Calculated properties

Mo2CoBe3 (P6_3/mmc) / r2SCAN / max. atomic moment: 1.34 μB / magnetization: 0.00 T / modulus of the electron spin polarization P(EF): 0.00 % / energetic preference for ferromagnetism over the lowest-lying alternative ordering: -97 meV per magnetic atom
CaTi2S4 (P-1) / r2SCAN / max. atomic moment: 0.70 μB / magnetization: 0.00 T / modulus of the electron spin polarization P(EF): 0.00 % / energetic preference for ferromagnetism over the lowest-lying alternative ordering: -11 meV per magnetic atom
MgFe2PdO6 (R3) / HSE06 / max. atomic moment: 4.00 μB / magnetization: 0.00 T / energetic preference for ferromagnetism over the lowest-lying alternative ordering: -78 meV per magnetic atom
Sr2RhO4 (I4/mmm) / r2SCAN (remark: the magnetic order is undecided) / max. atomic moment: 0.57 μB / magnetization: 0.13 T / modulus of the electron spin polarization P(EF): 91 % / energetic preference for ferromagnetism over the lowest-lying alternative ordering: 0.0 meV per magnetic atom
Dy2MnPdO6 (P21/c) / r2SCANh (remark: 4f moments left out) / max. atomic moment: 2.58 μB / magnetization: 0.00 T / energetic preference for ferromagnetism over the lowest-lying alternative ordering: -12 meV per magnetic atom
RbFeMo2O8 (P-3m1) / r2SCAN+U (remark: the magnetic order is undecided) / max. atomic moment: 4.05 μB / magnetization: 0.00 T / energetic preference for ferromagnetism over the lowest-lying alternative ordering: 0.0 meV per magnetic atom [measured: RbFeMo2O8 (P-3): ordered moment 3.9 μB (for Fe, 2 K, neutron diffraction)]
Mn10Ge3Si3 (P-62m) / r2SCAN / max. atomic moment: 3.36 μB / magnetization: 1.60 T / modulus of the electron spin polarization P(EF): 14 % / energetic preference for ferromagnetism over the lowest-lying alternative ordering: 47 meV per magnetic atom
CuMnO3F (C2/m) / r2SCAN+U+rVV10 / max. atomic moment: 2.57 μB / magnetization: 0.62 T / modulus of the electron spin polarization P(EF): 100 % / energetic preference for ferromagnetism over the lowest-lying alternative ordering: 7 meV per magnetic atom
V4O7F5 (P1) / r2SCAN+U / max. atomic moment: 0.63 μB / magnetization: 0.00 T / energetic preference for ferromagnetism over the lowest-lying alternative ordering: -18 meV per magnetic atom
triclinic NiV2O6 / r2SCAN+U (remark: the magnetic order is undecided) / max. atomic moment: 1.67 μB / magnetization: 0.24 T / energetic preference for ferromagnetism over the lowest-lying alternative ordering: -1 meV per magnetic atom
CrTaO4 (I4_1md) / r2SCAN+rVV10 / max. atomic moment: 2.39 μB / magnetization: 0.00 T / energetic preference for ferromagnetism over the lowest-lying alternative ordering: -3 meV per magnetic atom
TiCrB4 (P6/mmm) / r2SCAN / max. atomic moment: 2.05 μB / magnetization: 0.47 T / modulus of the electron spin polarization P(EF): 61 % / energetic preference for ferromagnetism over the lowest-lying alternative ordering: 25 meV per magnetic atom
Y4MnTe7 (Cm) / r2SCAN / max. atomic moment: 4.46 μB / magnetization: 0.00 T / energetic preference for ferromagnetism over the lowest-lying alternative ordering: -3 meV per magnetic atom
FePtO4 (I4_1md) / r2SCAN+U / max. atomic moment: 3.91 μB / magnetization: 0.18 T / modulus of the electron spin polarization P(EF): 84 % / energetic preference for ferromagnetism over the lowest-lying alternative ordering: -55 meV per magnetic atom
Fe7GaAl4 (Cm) / r2SCAN (remark: the magnetic order is undecided) / max. atomic moment: 2.80 μB / magnetization: 0.00 T / modulus of the electron spin polarization P(EF): 0.00 % / energetic preference for ferromagnetism over the lowest-lying alternative ordering: -2 meV per magnetic atom
Na2CoGeO4 (Pc) / r2SCAN+U (remark: the magnetic order is undecided) / max. atomic moment: 2.50 μB / magnetization: 0.33 T / energetic preference for ferromagnetism over the lowest-lying alternative ordering: 0.0 meV per magnetic atom [measured: Na2CoGeO4 (phase not stated): ordered moment 3 μB (for Co, 1.2 K)]
Cu3Mo2O9 (Pnma) / r2SCAN+U / max. atomic moment: 0.73 μB / magnetization: 0.00 T / energetic preference for ferromagnetism over the lowest-lying alternative ordering: -10 meV per magnetic atom [measured: ordered moment 0.74 μB (for Cu, the largest of the copper sites' moments, at 1.6 K, by neutron diffraction, on a powder)]
Ba4As3 (I-43d) / r2SCAN+rVV10 / max. atomic moment: 0.08 μB / magnetization: 0.02 T / modulus of the electron spin polarization P(EF): 20 %
tetragonal spinel CoMn2O4 / r2SCAN / max. atomic moment: 3.28 μB / magnetization: 0.78 T / energetic preference for ferromagnetism over the lowest-lying alternative ordering: -111 meV per magnetic atom [measured: CoMn2O4 (spinel): saturation moment per atom 0.014 μB (4 K)]
C15 ZrCo2 / r2SCAN / max. atomic moment: 1.39 μB / magnetization: 0.56 T / modulus of the electron spin polarization P(EF): 33 % / energetic preference for ferromagnetism over the lowest-lying alternative ordering: 47 meV per magnetic atom
SrCu3Mn4O12 (Im-3) / r2SCAN+U+rVV10 / max. atomic moment: 2.59 μB / magnetization: 0.56 T / energetic preference for ferromagnetism over the lowest-lying alternative ordering: -63 meV per magnetic atom
Sr3Fe2MoO9 (C2/m) / r2SCAN+U / max. atomic moment: 3.90 μB / magnetization: 0.00 T / energetic preference for ferromagnetism over the lowest-lying alternative ordering: -177 meV per magnetic atom
Dy2FeCo3 (R-3m) / r2SCAN (remark: 4f moments left out) / max. atomic moment: 2.63 μB / magnetization: 0.63 T / modulus of the electron spin polarization P(EF): 55 % / energetic preference for ferromagnetism over the lowest-lying alternative ordering: 58 meV per magnetic atom
La2Zr3Si4 (P2_1/c) / r2SCAN (remark: the magnetic order is undecided) / max. atomic moment: 0.14 μB / magnetization: 0.03 T / modulus of the electron spin polarization P(EF): 14 %
ThIr3B2 (P6/mmm) / r2SCAN (remark: the magnetic order is undecided) / max. atomic moment: 0.10 μB / magnetization: 0.00 T / modulus of the electron spin polarization P(EF): 0.00 % / energetic preference for ferromagnetism over the lowest-lying alternative ordering: -3 meV per magnetic atom
Ta5Mo4Fe (R-3m) / r2SCAN / max. atomic moment: 1.41 μB / magnetization: 0.00 T / modulus of the electron spin polarization P(EF): 0.00 % / energetic preference for ferromagnetism over the lowest-lying alternative ordering: -20 meV per magnetic atom
AgMnInTe3 (I-42d) / r2SCAN / max. atomic moment: 4.36 μB / magnetization: 0.00 T / energetic preference for ferromagnetism over the lowest-lying alternative ordering: -49 meV per magnetic atom
ErCoC (P42/mmc) / PBEsol (remark: 4f moments left out; the magnetic order is undecided) / max. atomic moment: 0.33 μB / magnetization: 0.10 T / modulus of the electron spin polarization P(EF): 35 % / energetic preference for ferromagnetism over the lowest-lying alternative ordering: 1 meV per magnetic atom
AgCl2 (C2/m) / r2SCAN+rVV10 / max. atomic moment: 0.35 μB / magnetization: 0.00 T / energetic preference for ferromagnetism over the lowest-lying alternative ordering: -26 meV per magnetic atom
Y2CuAl3 (Cm) / r2SCAN / max. atomic moment: 0.10 μB / magnetization: 0.05 T / modulus of the electron spin polarization P(EF): 35 % / energetic preference for ferromagnetism over the lowest-lying alternative ordering: 6 meV per magnetic atom
LiTiSi2O6 (C2/c) / r2SCAN (remark: the magnetic order is undecided) / max. atomic moment: 0.68 μB / magnetization: 0.11 T
fresnoite-type Rb2V3O8 / r2SCAN (remark: the magnetic order is undecided) / max. atomic moment: 0.61 μB / magnetization: 0.05 T / energetic preference for ferromagnetism over the lowest-lying alternative ordering: 0.0 meV per magnetic atom